With MACE-MPA-0 (machine-learned potential), we obtain for Ba2Mg2Al5Ga [C222] a transverse speed of sound in a polycrystal of 2.679 km/s and an elastic Debye temperature of 301.9 K.
With DFT-LDA, we obtain for CoAl2 [P4/mmm] a transverse speed of sound in a polycrystal of 4.316 km/s and an elastic Debye temperature of 589.0 K.
With DFT (PBEsol), we obtain for Cs2NaInI4 [P2/m] a transverse speed of sound in a polycrystal of 1.152 km/s and an elastic Debye temperature of 107.7 K.
Calculations on CrB-type YGe with DFT (PBEsol) yield a transverse speed of sound in a polycrystal of 3.114 km/s and an elastic Debye temperature of 366.2 K.
Calculations on Ag2SiS3 [Cmc21] with DFT (PBEsol) yield a transverse speed of sound in a polycrystal of 1.957 km/s and an elastic Debye temperature of 240.0 K.
Calculations on Zn2Cd2SSe2Te [Amm2] with Stillinger-Weber (force field) yield a transverse speed of sound in a polycrystal of 2.426 km/s and an elastic Debye temperature of 272.5 K.
Calculations on Zr2CrZn3 [R-3m] with DFT (PBEsol) yield a transverse speed of sound in a polycrystal of 2.764 km/s and an elastic Debye temperature of 365.0 K.
With HSE06 hybrid DFT, we obtain for Sr5Se4Te [Immm] a transverse speed of sound in a polycrystal of 2.442 km/s and an elastic Debye temperature of 253.3 K.
Calculations on Y2AgGe [Amm2] with DFT (PBEsol) yield a transverse speed of sound in a polycrystal of 2.534 km/s and an elastic Debye temperature of 294.1 K.
With SevenNet-l3i5 (machine-learned potential), we obtain for Mg2Cd2Zn2SeS5 [P1] a transverse speed of sound in a polycrystal of 2.212 km/s and an elastic Debye temperature of 258.1 K.
With PET-OMat-S (machine-learned potential), we obtain for Cs3KBeBi2 [R3m] a transverse speed of sound in a polycrystal of 1.041 km/s and an elastic Debye temperature of 92.87 K.
Calculations on RbH2SI [Pmma] with DFT (PBEsol) yield a transverse speed of sound in a polycrystal of 1.046 km/s and an elastic Debye temperature of 111.1 K.
With r2SCAN meta-GGA, we obtain for CsCl-type CoAl a transverse speed of sound in a polycrystal of 4.693 km/s and an elastic Debye temperature of 690.0 K. In the lab, it shows a Debye temperature of 630 K (calorimetric, adiabatic low-temperature calorimetry).
With PET-MAD-S 1.6 (machine-learned potential), we obtain for SnGeS4 [P21] a transverse speed of sound in a polycrystal of 1.577 km/s and an elastic Debye temperature of 174.1 K.
Calculations on Sr6S5Te [C2/m] with DFT (PBEsol) yield a transverse speed of sound in a polycrystal of 2.799 km/s and an elastic Debye temperature of 303.7 K.
Calculations on Zr6Ni2ON [C2/m] with PET-OMAD-S (machine-learned potential) yield a transverse speed of sound in a polycrystal of 3.132 km/s and an elastic Debye temperature of 415.8 K.
Calculations on K4SnGeSe2Te2 [Pm] with DFT (PBEsol) yield a transverse speed of sound in a polycrystal of 1.444 km/s and an elastic Debye temperature of 144.7 K.
Calculations on Fe4AlGe3 [Im-3m] with HSE06 hybrid DFT yield a transverse speed of sound in a polycrystal of 3.496 km/s and an elastic Debye temperature of 519.9 K.
Calculations on EuRhGa [P4/nmm] with r2SCAN meta-GGA yield a transverse speed of sound in a polycrystal of 1.911 km/s and an elastic Debye temperature of 225.9 K.
With MACE-MPA-0 (machine-learned potential), we obtain for Ti8FeRuPd2 [I4/mmm] a transverse speed of sound in a polycrystal of 3.025 km/s and an elastic Debye temperature of 405.2 K.
Calculations on Zn3STe2 [C222] with DFT (PBEsol) yield a transverse speed of sound in a polycrystal of 2.293 km/s and an elastic Debye temperature of 270.1 K.
With MACE-MPA-0 (machine-learned potential), we obtain for Hf2ZrRu3Fe3Si3 [Imm2] a transverse speed of sound in a polycrystal of 3.031 km/s and an elastic Debye temperature of 418.8 K.
With DFT (PBEsol), we obtain for ZrV2NbN4 [P4/mmm] (remark: not the ground state) a transverse speed of sound in a polycrystal of 4.659 km/s and an elastic Debye temperature of 716.6 K.
With HISS, we obtain for Al5P4Sb [I-4] a transverse speed of sound in a polycrystal of 4.163 km/s and an elastic Debye temperature of 493.1 K.